HISS+SOC predicts that a (0 1 0)-oriented surface of CaAuIn<sub>2</sub> (space group Cmcm, orthorhombic) (10.8 Å thin film) (remark: doubtful) has a N(E) within ~0.2 eV of E<sub>F</sub> of 0.317 states/eV per atom.

r2SCAN predicts that TaNbMoCr (space group F-43m, cubic) has a N(E) within ~0.2 eV of E<sub>F</sub> of 0.780 states/eV per atom and a mean Fermi speed of 5.891 10⁵ m/s.

PBEsol predicts that a (11-20)-oriented surface of Ni<sub>2</sub>Au<sub>3</sub>CuSn<sub>6</sub> (space group P-31m, trigonal) (7.2 Å thin film) has a N(E) within ~0.2 eV of E<sub>F</sub> of 0.521 states/eV per atom.

HSE06 gives a (11-20)-oriented surface of Ru<sub>2</sub>BiO<sub>6</sub> (space group P-31m, trigonal) (10.4 Å thin film) a N(E) within ~0.2 eV of E<sub>F</sub> of 0.300 states/eV per atom.

HSE06 gives LaRhPdGa<sub>2</sub> (space group P4/nmm, tetragonal) a N(E) within ~0.2 eV of E<sub>F</sub> of 0.415 states/eV per atom.

r2SCAN predicts that CoNi (space group Pnma) has a N(E) within ~0.2 eV of E<sub>F</sub> of 0.672 states/eV per atom, a spin polarisation near the Fermi level of -61.13 % and a maximum local spin moment of 1.990 μ_B. When CoNi (alloy, Fm-3m) is measured, the ordered moment is 1.8 μB (for Co, neutron diffuse scattering).

HSE06 predicts that a (1 1 0)-oriented surface of Ta<sub>8</sub>Au (space group I4/mmm, tetragonal) (13.6 Å thin film) has a N(E) within ~0.2 eV of E<sub>F</sub> of 0.783 states/eV per atom.

PBEsol predicts that the (101) surface of Th2Ge (space group I4/mcm) (11.6 Å film) has a N(E) within ~0.2 eV of E<sub>F</sub> of 1.038 states/eV per atom.

HSE06 predicts that the (101) surface of Nb2Cu (space group I4/mcm) (7.6 Å film) has a N(E) within ~0.2 eV of E<sub>F</sub> of 0.913 states/eV per atom.

vdW-DF2 gives Ti<sub>3</sub>GeC (space group Cmcm, orthorhombic) a N(E) within ~0.2 eV of E<sub>F</sub> of 0.657 states/eV per atom.

PBEsol predicts that a (1 0 0)-oriented surface of D0a NbPt<sub>3</sub> (9.1 Å thin film) has a N(E) within ~0.2 eV of E<sub>F</sub> of 0.643 states/eV per atom.

PBEsol predicts that a (1 1 0)-oriented surface of Sc<sub>4</sub>RhPd<sub>3</sub> (space group P4/mmm, tetragonal) (6.8 Å thin film) (remark: doubtful) has a N(E) within ~0.2 eV of E<sub>F</sub> of 0.690 states/eV per atom.

HISS gives a (1 0 0)-oriented surface of La<sub>3</sub>Cu (space group Pnma, orthorhombic) (10.5 Å thin film) a N(E) within ~0.2 eV of E<sub>F</sub> of 0.968 states/eV per atom.

r2SCAN+rVV10 predicts that the (010) surface of VCr (space group Cmmm) (4.1 Å film) has a N(E) within ~0.2 eV of E<sub>F</sub> of 1.551 states/eV per atom.

r2SCAN predicts that a (1 0 0)-oriented surface of BaRu<sub>2</sub>BP (space group I4mm, tetragonal) (6.0 Å thin film) has a N(E) within ~0.2 eV of E<sub>F</sub> of 0.538 states/eV per atom.

r2SCAN gives a (0 1 0)-oriented surface of TaW<sub>3</sub> (space group Immm, orthorhombic) (6.7 Å thin film) (remark: doubtful) a N(E) within ~0.2 eV of E<sub>F</sub> of 0.861 states/eV per atom.

PBEsol gives a (10-10)-oriented surface of Y<sub>3</sub>RuIn<sub>3</sub>Ge<sub>2</sub> (space group P-62m, hexagonal) (12.5 Å thin film) a N(E) within ~0.2 eV of E<sub>F</sub> of 0.596 states/eV per atom.

WC gives Ti<sub>4</sub>MoN<sub>4</sub> (space group I4/m, tetragonal) a N(E) within ~0.2 eV of E<sub>F</sub> of 0.319 states/eV per atom.

HSE12s gives a (0001)-oriented surface of Ti<sub>3</sub>W<sub>4</sub> (space group R-3m, rhombohedral) (19.0 Å thin film) a N(E) within ~0.2 eV of E<sub>F</sub> of 0.491 states/eV per atom.

PBEsol gives a (1 0 0)-oriented surface of Hf<sub>4</sub>Se (space group I-42d, tetragonal) (16.5 Å thin film) a N(E) within ~0.2 eV of E<sub>F</sub> of 0.684 states/eV per atom.

r2SCAN predicts that a (1 0 1)-oriented surface of Y<sub>3</sub>Pd<sub>2</sub>Al (space group P4/mmm, tetragonal) (9.9 Å thin film) has a N(E) within ~0.2 eV of E<sub>F</sub> of 0.467 states/eV per atom.

PBEsol predicts that a (11-20)-oriented surface of RuNiCu<sub>2</sub> (space group R3m, rhombohedral) (5.1 Å thin film) has a N(E) within ~0.2 eV of E<sub>F</sub> of 1.300 states/eV per atom.

r2SCAN gives a (1 0 0)-oriented surface of Hf<sub>2</sub>TiN<sub>3</sub> (space group P2<sub>1</sub>/m, monoclinic) (5.4 Å thin film) a N(E) within ~0.2 eV of E<sub>F</sub> of 0.334 states/eV per atom.

rev-vdW-DF2 predicts that ordered Ga<sub>0.5</sub>Al<sub>0.5</sub>Bi (space group R3m, rhombohedral) has a N(E) within ~0.2 eV of E<sub>F</sub> of 0.060 states/eV per atom.

HSE06 predicts that a (1 0 1)-oriented surface of NbPd<sub>2</sub>Al<sub>3</sub> (space group P4/mmm, tetragonal) (11.3 Å thin film) (remark: doubtful) has a N(E) within ~0.2 eV of E<sub>F</sub> of 0.348 states/eV per atom.

HSE06 predicts that a (1 1 0)-oriented surface of Ta<sub>2</sub>Ru (space group P4/mmm, tetragonal) (4.5 Å thin film) (remark: doubtful) has a N(E) within ~0.2 eV of E<sub>F</sub> of 0.757 states/eV per atom.

LDA gives Ru<sub>3</sub>Co<sub>2</sub>Ni (space group P3m1, trigonal) a N(E) within ~0.2 eV of E<sub>F</sub> of 1.000 states/eV per atom, a spin polarisation near the Fermi level of -29.96 % and a maximum local spin moment of 1.601 μ_B.

SCAN+rVV10 gives a (100) film of Ni2Si (about 8 Å thick, with Pd for the outermost Ni) a N(E) within ~0.2 eV of E<sub>F</sub> of 0.352 states/eV per atom.

TASK gives a (1 0 0)-oriented surface of TaNb<sub>2</sub>Al<sub>9</sub> (space group C2/m, monoclinic) (4.3 Å thin film) a N(E) within ~0.2 eV of E<sub>F</sub> of 0.933 states/eV per atom.

HSE06 predicts that Co<sub>6</sub>BSn<sub>2</sub> (space group Fm-3m, cubic) (remark: doubtful: the run may have ended in a false, metastable or unconverged electronic or spin state) has a N(E) within ~0.2 eV of E<sub>F</sub> of 0.444 states/eV per atom, a spin polarisation near the Fermi level of -40.62 % and a maximum local spin moment of 1.352 μ_B.

HSE12s+SOC predicts that a (1 1 0)-oriented surface of Zr<sub>2</sub>NbIn (space group P4/mmm, tetragonal) (12.4 Å thin film) has a N(E) within ~0.2 eV of E<sub>F</sub> of 0.926 states/eV per atom.

GAM predicts that Y<sub>5</sub>Bi<sub>4</sub>Te (space group I4/m, tetragonal) has a N(E) within ~0.2 eV of E<sub>F</sub> of 0.246 states/eV per atom.